Calculated properties

| formula | space group | case | experimental value | theory | remark | volume [A^3/atom] |
|---|---|---|---|---|---|---|
| Hg2STe | P3m1 | +2% biaxial strain in the (0001) plane | - | AM05 | - | 31.6 |
| Rb3LiO2 | Pn-3m | - | - | DFT-PBEsol | - | 22.3 |
| tetragonal SrZrO3 | I4/mcm | - | SrZrO3 (Pnma): volume 13.79 Å³/atom (diffraction) | DFT-PBE | - | 14.2 |
| MoTa2VO8 | Cm | (001)-plane biaxial strain: -1% | - | PET-OMat-S (machine-learned potential) | - | 13.7 |
| Sn4ZrSe10 | P-3m1 | - | - | PBE+D3(BJ) | - | 25.4 |
| In5GaAl2N8 | Cm | (001)-plane biaxial strain: -3.6% | - | DFT-r2SCAN | - | 13.0 |
| MgZnO2 | Pmn2_1 | - | - | SevenNet-l3i5 (machine-learned potential) | - | 12.9 |
| Li2AuP | P6_3/mmc | - | - | PBE+D4 | - | 14.9 |
| Pd2Ni2SiGe3 | Pm | (001)-plane biaxial strain: -1% | - | MACE-MPA-0 (machine-learned potential) | - | 14.5 |
| ScGa3N4 | Pm-3m | (110)-plane biaxial strain: +0.5% | - | SevenNet-l3i5 (machine-learned potential) | - | 10.4 |
| AgCu2Sn | Pm | uniaxially strained by +3.6% along [001] | - | DFT-PBE | - | 16.5 |
| Mo4S5Se3 | P3m1 | (0001)-plane biaxial strain: -1% | - | GFN1-xTB (tight binding) | doubtful: it relaxed to a cell whose proportions differ from the given one's by over 8% | 18.4 |
| Hg7S4Se3 | R3m | - | - | DFT-r2SCAN | - | 27.6 |
| FeCoZnSi | F-43m | - | - | PET-OMat-S (machine-learned potential) | - | 12.1 |
| WRe3Te8 | Imm2 | - | - | rev-vdW-DF2 | - | 25.6 |
| CuAu-I-type Ga2SbAs | - | (001)-plane biaxial strain: +1% | - | DFT-PBE | - | 27.1 |
| BaAl2HfO6 | P4/mmm | at a pressure of 7.5 GPa | - | DFT-r2SCAN | - | 10.1 |
| Ge2CO6 | C222 | - | - | DFT-r2SCAN | - | 13.0 |
| Ta2Nb3N5 | C2/m | - | - | MACE-MPA-0 (machine-learned potential) | - | 11.3 |
| FeSi-type RuSi | P213 | -3% uniaxial strain along [111] | - | PET-OMat-S (machine-learned potential) | - | 13.1 |
| B1 LaSb | - | (001)-plane biaxial strain: -1% | unstrained LaSb (Fm-3m): volume 34.35 Å³/atom (diffraction) | DFT-PBEsol | - | 32.9 |
| CuSnO3 | Pca2_1 | - | - | MACE-MPA-0 (machine-learned potential) | - | 11.3 |
| La2RuGaO6 | P4/mmm | at 3 GPa | - | DFT-PBEsol | - | 11.7 |
| Sr2SBr2 | Ibam | - | - | MACE-MPA-0 (machine-learned potential) | - | 36.8 |
| Zn2PbSn | Pm | (001)-plane biaxial strain: +1% | - | MACE-MPA-0 (machine-learned potential) | doubtful | 23.2 |
| K3Sb2Cl9 | P321 | - | - | PET-OMAD-S (machine-learned potential) | - | 32.2 |
| InGaSbAs | P3m1 | - | - | MACE-MPA-0 (machine-learned potential) | - | 30.2 |
| La2Au2SnAs | P-6m2 | - | - | DFT-PBE | - | 25.6 |
| In2Ga2S2TeSe | P3 | - | - | PBE+D3(BJ) | - | 26.7 |
| TiYAl2O6 | P-3m1 | - | - | SevenNet-0 (machine-learned potential) | - | 11.0 |
| W3MoO12 | I4mm | uniaxially strained by +1.6% along [001] | - | DFT-PBEsol | - | 14.1 |
| Rb2MgCoF6 | P4/mmm | - | - | PBE+U | - | 14.3 |